1. rhombohedral MgN2W (R3m, No. 160): r²SCAN theoretical Eg^dir 2.00 eV
2. orthorhombic F3HgRb (Pnma, No. 62): HSE average volume per atom 18.7 A^3/atom; vs experiment: F3HgRb (Pm-3m): volume = 17.86 Å³/atom (diffraction)
3. tetragonal BeCu2S4Sn (I-4, No. 82): the study of doping limits (r2SCAN, against HSE06's band edges) p-type pinning level E_pin − E_VBM 0.13 eV, n-type doping limit below the conduction band minimum 0.72 eV
4. Ba9Pd6O2 (P-62m), (10-10) surface: r²SCAN surface energy γ 0.31 J m⁻²